AuPd12Sb3 [P4/mmm] by DFT-r2SCAN → total magnetic moment per atom 0.00 μB per atom
YPd [Pnma], (101) surface by DFT-r2SCAN → E_surf 1.15 J m⁻²
AlIn3O6 [R-3] by DFT-r2SCAN → formation enthalpy -2.20 eV per atom
CdGa2Se4 (cadmium selenogallate) [Pc] by r²SCAN+rVV10 → mean atomic volume 25.5 Å3/atom [lab value: CdGa2Se4 (I-4): volume = 25.28 Å³/atom (diffraction)]
B2CrO6 [P21] by r²SCAN+rVV10 → computed Eg 2.48 eV
F6Li2Nb [P-31m] by DFT-r2SCAN (remark: the magnetic order is undecided) → maximum local magnetic moment 0.50 Bohr magnetons, magnetisation μ0M 0.12 T, lowest energy among non-FM spin configurations, referenced to FM 0.0 meV per magnetic atom
Mg6ZnAlSbTe7 [Pm], start: r²SCAN by GW (G₀W₀@r²SCAN) → computed Eg 3.13 eV
AcCaGe3 [Cmcm] by DFT-r2SCAN → formation enthalpy -0.70 eV per atom